Computed values

At the GFN1-xTB (tight binding) level, NiSi2 (Fm-3m) shows a second-order elastic constant C11 of 96.72 GPa, a second-order elastic constant C12 of 97.43 GPa and a second-order elastic constant C44 of 18.15 GPa.

According to PBE+D3(BJ), α-tin monoxide (P4/nmm, #129) (+0.8% (100) biaxial strain) (remark: without LO-TO splitting) has an ω_max(Γ) of 451 cm-1.

According to PBE+U, KCr3F10 (Fdd2, #43) has a lattice parameter a of 13.15 Å, a lattice parameter b of 16.40 Å and a cell parameter along the c axis of 7.583 Å.

At the SevenNet-l3i5 (machine-learned potential) level, Sc2AlN3 (I4/mmm, #139) shows a B0 of 215 GPa.

At the HSE06@PBE level, Mg2Cd2P2BrCl (C2, #5) (under uniaxial strain of +1.5% in the [010] direction, other dimensions fixed) shows a calculated band-gap energy of 2.45 eV.

According to r2SCAN meta-GGA, cadmium metastannate (C2/m, #12) has a smallest first-neighbour distance of tin of 1.998 Å and a distance from Sn to its farthest first-shell neighbor of 2.123 Å.

At the DFT (PBEsol) level, pyrite iridium disulfide shows a volume of 15.2 Å³ per atom. In the lab, IrS2 (Pnma) shows a volume of 16.54 Å³/atom (diffraction).

According to PET-OMAD-S (machine-learned potential), WNbSiGe (Pmm2) has a B0 of 175 GPa.

According to r2SCAN meta-GGA, PZT 50/50 (Pmm2, #25) has a calculated band-gap energy of 2.74 eV.

At the DFT (PBEsol) level, CdZnSnO4 (Imma, #74) (+1.6% (010) biaxial strain) shows a lattice parameter a of 6.270 Å, a lattice parameter b of 6.336 Å, a cell parameter along the c axis of 9.215 Å, a ρ of 6.542 g cm⁻³, a mean nearest-neighbour distance of 2.072 Å and a smallest first-neighbour distance of oxygen of 1.980 Å.

According to DFT (PBEsol), PtNiGe (P6_3/mmc, #194) (at 10 gigapascals) has a volume of 12.7 Å³ per atom.

According to DFT (PBE), InAl3O6 (Cm, #8) has a volume of 10.7 Å³ per atom.

At the r2SCAN meta-GGA level, Tl2CrI6O18 (R-3, #148) shows a largest single-site spin moment (m_max) of 2.150 Bohr magnetons.

At the r2SCAN meta-GGA level, TiTaRu2 (P4/mmm, #123) shows a near-Fermi-level density of states (DOS, window half-width ≈ 0.2 eV) of 0.727 states/eV per atom and an average band velocity magnitude at EF of 3.253 10⁵ m/s.

According to DFT (PBEsol), an ultrathin sheet of SnSSe has a mean 2D Young's modulus of 65.45 N/m.

At the DFT (PBEsol) level, KLiZnS2 (I-4m2, #119) (remark: without LO-TO splitting) shows an ω_max(Γ) of 436 cm-1.

According to PW91, yttrium tantalate (P-4m2, #115) (at 12 gigapascals) has a volume of 10.9 Å³ per atom. Experimentally, YTaO4 (P2/c) at ambient pressure has a volume of 12.25 Å³/atom (diffraction).

According to DFT (PBEsol), In2GaAl2P5 (R3m, #160) has a calculated band-gap energy of 1.11 eV.

According to DFT (PBEsol), a sheet of ZrSSe has a mh* (harmonic average over directions) of 0.197 m0.

According to SevenNet-l3i5 (machine-learned potential), Ru3NiGeSi3 (Pm, #6) has a B0 of 191 GPa.

At the DFT (PBE) level, silver chloride (F-43m, #216) (+3% axial strain in the [110] direction) shows a lowest ω_opt(Γ) (< 0 if imaginary) of 110.6 cm-1.

At the DFT (PBEsol) level, MgZn2O3 (R3, #146) (+0.8% (0001) biaxial strain) shows a lattice strain perpendicular to the (0001) planes of -0.886 %.

According to DFT-LDA, MoSSe (P-3m1, #164) (-4.5% (0001) biaxial strain) has a strain energy of 67.81 meV atom⁻¹ and an average in-plane stress (tensile positive) of -14.06 GPa.

According to DFT (PBEsol), GaAlP2 (P-4m2) (+3% uniaxial strain along [100]) (remark: doubtful) has a direction-averaged optical dielectric constant of 9.584.

According to DFT (PBEsol), Mg2Ti3O8 (P6_3mc, #186) (+1.5% axial strain in the [0001] direction) has an average transverse strain of -0.268 %.

At the r2SCAN meta-GGA level, CuAlPt2F12 (P-1) (remark: doubtful) shows a mh* (harmonic average over directions) of 2.989 m0.

According to r2SCAN meta-GGA, AlGaO3 (R3c, #161) (+2.4% (0001) biaxial strain) has a lowest ω_opt(Γ) (< 0 if imaginary) of 185.6 cm-1, a direction-averaged optical dielectric constant of 3.609, a static refractive index n(0) averaged over directions of 1.900 and a linear birefringence (e-ray index minus o-ray index) of -0.050.

According to r2SCAN meta-GGA, dihafnium nitride (P4_2/mnm, #136) has a near-Fermi-level density of states (DOS, window half-width ≈ 0.2 eV) of 0.390 states/eV per atom.

At the LDA (VWN)+SOC level, hafnium disulfide (P-3m1, #164) (same cell size and shape as HfSe2) shows a calculated band-gap energy of 1.10 eV. In the lab, unstrained HfS2 (P-3m1) shows a band gap of 1.9 eV.

According to DFT (PBEsol), Fe2NiB (I-4) (+1% biaxial strain in the (001) plane) has a total magnetic moment per atom of 0.99 μB per atom.

According to PET-OMat-S (machine-learned potential), PtNiGeSi (Pmc21) (+0.5% biaxial strain in the (001) plane) has a volume of 14.6 Å³ per atom.

At the vdW-DF-cx level, TaMoS4 (P-6m2, #187) shows a near-Fermi-level density of states (DOS, window half-width ≈ 0.2 eV) of 0.391 states/eV per atom.